Calculated properties

Formula & Space group & Method & Volume per atom [Å³/atom] & experiment \\
\hline
PtPd₂B₂ & C2 & PET-OMAD-S (machine-learned potential) & 11.8 & - \\
scheelite-type CrSrO₄ & - & MACE-MPA-0 (machine-learned potential) & 14.4 & CrSrO4 (P21/c): volume 14.26 Å³/atom (diffraction) \\
AgPt₄ & R-3m & PET-MAD-S 1.6 (machine-learned potential) & 15.7 & - \\
SrCa2PdAl3Ge2 & Amm2 & SG4 & 20.8 & - \\
Cd₂ZnCo₂La₄ & Pm & r²SCAN & 24.9 & - \\
Li4ZnN2 & R-3m & PET-OMAD-S+D3(BJ) (machine-learned potential) & 9.6 & - \\
PrTeCl & P4/nmm & PBEsol & 26.2 & - \\
ZnBa₂SeO₆ & Fm-3m & BLYP+D3(BJ) & 13.5 & - \\
PdFe₅ & P2/m & EAM (force field) & 12.1 & - \\
Zn₃Au₂Ni & P4/mmm & PET-OMat-S (machine-learned potential) & 14.8 & - \\
FeZr₂Si₂ & C2/m & PBEsol & 15.7 & - \\
TiHf₂Si₂ & P4/mbm & PET-OMat-S (machine-learned potential) & 17.3 & - \\
SiGe3C4 & Cm & PBEsol & 11.5 & - \\
In₃AgAu₂YCa₂ & Amm2 & PBEsol & 22.7 & - \\
CdBaSe₂O₈ & P-1 & PBEsol & 14.5 & - \\
Pt₄Pd₄Si & Cm & r²SCAN & 14.8 & - \\